Co3Si (space group No. 63) was studied in DFT-HSE06 (remark: doubtful: it relaxed to a cell whose proportions differ from the given one's by over 8%), where its atomic volume equals 11.6 A^3/atom. Within DFT-PBEsol, Mo5NbTi2 (space group No. 139) is found to have an atomic volume of 15.5 A^3/atom. Within PET-OMAD-S (machine-learned potential), MgPbSSe (space group No. 160) (P = 2 GPa) is found to have an atomic volume of 22.1 A^3/atom. Within r²SCAN+D3(BJ), 2H-TaS2 is found to have an atomic volume of 19.2 A^3/atom. As measured, it has a volume of 19.18 Å³/atom (diffraction). NiMoTi2 (space group No. 123) was studied in MACE-MPA-0 (machine-learned potential), where its atomic volume equals 14.8 A^3/atom. SnCrMn2S6 (space group No. 146) was studied in SevenNet-0 (machine-learned potential), where its atomic volume equals 18.6 A^3/atom. AlCoSc2O6 (space group No. 146) was studied in SevenNet-l3i5 (machine-learned potential), where its atomic volume equals 10.6 A^3/atom. TaLa4As2Te (space group No. 10) was studied in r²SCAN+SOC, where its atomic volume equals 30.8 A^3/atom. Within SevenNet-0 (machine-learned potential), Sc3AsSeS (space group Imm2) (-1% biaxial strain in the (001) plane) is found to have an atomic volume of 19.6 A^3/atom. CdInPS (space group R3m) was studied in OFR2, where its atomic volume equals 25.2 A^3/atom. Within DFT-r2SCAN, double perovskite NbAlSr2O6 (+2.25% (111) biaxial strain) is found to have an atomic volume of 12.2 A^3/atom. GdAgOS (space group P4/nmm) was studied in DFT-PBEsol, where its atomic volume equals 16.7 A^3/atom. weberite-type NbGd3O7 (space group No. 20) (P = 15 GPa) was studied in SevenNet-l3i5 (machine-learned potential), where its atomic volume equals 12.9 A^3/atom. Within DFT-PBEsol, Cd2AgCu3Si2O4Te4 (space group No. 5) is found to have an atomic volume of 22.5 A^3/atom. Within rigid-ion Morse (force field), Mn2Li14O9 (space group No. 147) (+3% (0001) biaxial strain) is found to have an atomic volume of 9.8 A^3/atom. Within PBEsol+D3, β-O is found to have an atomic volume of 14.9 A^3/atom. rock-salt ZnO (space group No. 225) (-1.5% strain applied along the [001] axis) was studied in LDA+U, where its atomic volume equals 8.8 A^3/atom. As measured, unstrained ZnO (P63mc) has a volume of 11.90 Å³/atom (293 K, diffraction). ordered La2Ru2Al0.5Ga0.5 (space group No. 5) was studied in HSEsol, where its atomic volume equals 21.4 A^3/atom. Within DFT-r2SCAN, GaMoO4 (space group No. 65) is found to have an atomic volume of 10.5 A^3/atom. Within SevenNet-0 (machine-learned potential), ZnAl2B6 (space group P63/mmc) is found to have an atomic volume of 8.9 A^3/atom. CdK4Cl6 (space group No. 167) (-3% (0001) biaxial strain) was studied in DFT-r2SCAN, where its atomic volume equals 27.5 A^3/atom. Experiment gives unstrained CdK4Cl6 (R-3c) a volume of 28.19 Å³/atom (diffraction). Li2ZnTi3O8 (space group P213) (+0.8% biaxial strain in the (001) plane) was studied in DFT-PBEsol, where its atomic volume equals 10.4 A^3/atom. face-centered tetragonal In (+3% strain applied along the [001] axis) was studied in PET-OMat-S (machine-learned potential), where its atomic volume equals 27.4 A^3/atom. Experiment gives unstrained In (I4/mmm) a volume of 26.02 Å³/atom (diffraction). Ce4CuPt3In2 (space group Amm2) was studied in DFT-PBEsol, where its atomic volume equals 22.0 A^3/atom. Ru3NbTa2 (space group No. 123) (P = 5 GPa) was studied in DFT-PBEsol, where its atomic volume equals 15.3 A^3/atom. Within DFT-r2SCAN, cubic pyrochlore Ta2Ca2O7 (+1% strain applied along the [110] axis) is found to have an atomic volume of 13.0 A^3/atom. As measured, unstrained Ta2Ca2O7 (Fd-3m) has a volume of 12.67 Å³/atom (diffraction). Within r²SCAN+D3(BJ), SbCl5 (space group No. 14) is found to have an atomic volume of 27.4 A^3/atom. Experimentally, it has a volume of 27.27 Å³/atom (diffraction). NbRhNi2 (space group P4/mmm) was studied in r²SCAN+rVV10, where its atomic volume equals 12.8 A^3/atom. Within HSEsol, MoNb2TaC4 (space group No. 8) is found to have an atomic volume of 10.7 A^3/atom. Bi2FeCaO6 (space group No. 146) was studied in DFT-r2SCAN, where its atomic volume equals 13.2 A^3/atom. stannite-type SnCu2MgS4 was studied in DFT-PBEsol, where its atomic volume equals 20.2 A^3/atom. Within rVV10, C14N2H6SeS (space group No. 1) (P = 4.5 GPa) is found to have an atomic volume of 9.5 A^3/atom.